Calculated properties

Q: What does r²SCAN+rVV10 give for RbGdSe2 (P63/mmc)?
A: The volume is 30.7 Å³ per atom.
When RbGdSe2 (R-3m) is measured, the volume is 30.84 Å³/atom (153 K, diffraction).

Task: estimate the r2SCAN result for Ti2Co3Pt3 (Pmmm, no. 47).
Answer: shear modulus 119 GPa, Young's modulus 301 GPa, Poisson ratio 0.27, density 13.3 g/cm³, hydrostatic bulk modulus 214 GPa and universal anisotropy index 0.69

Task: estimate the r2SCAN result for Ta14NbMo (Cmmm, no. 65).
Answer: bulk modulus 204 GPa

Q: What does r2SCAN give for bismuth zinc oxyborate (Pba2, no. 32)?
A: The elastic constant (C11) is 174 GPa, the elastic constant (C12) is 65.4 GPa, the elastic constant (C13) is 72.3 GPa, the elastic constant (C22) is 133 GPa, the elastic constant (C23) is 88.1 GPa and the elastic constant (C33) is 180 GPa.

Task: estimate the r2SCAN result for SrPd3Se4 (Pm-3n, no. 223).
Answer: elastic constant (C11) 124 GPa, elastic constant (C12) 63.9 GPa and elastic constant (C44) 27.0 GPa

Task: estimate the r2SCAN result for La14AlSn (P4/mmm, no. 123).
Answer: formation energy -0.18 eV per atom

Q: What does r2SCAN give for MgAgAu2 (I-4m2, no. 119)?
A: The theoretical band gap with spin-orbit coupling is 0.00 eV.

Task: estimate the r2SCAN result for SrCaZnSi3 (Fmmm, no. 69).
Answer: mean interband ε2 from 800 to 2500 nm 15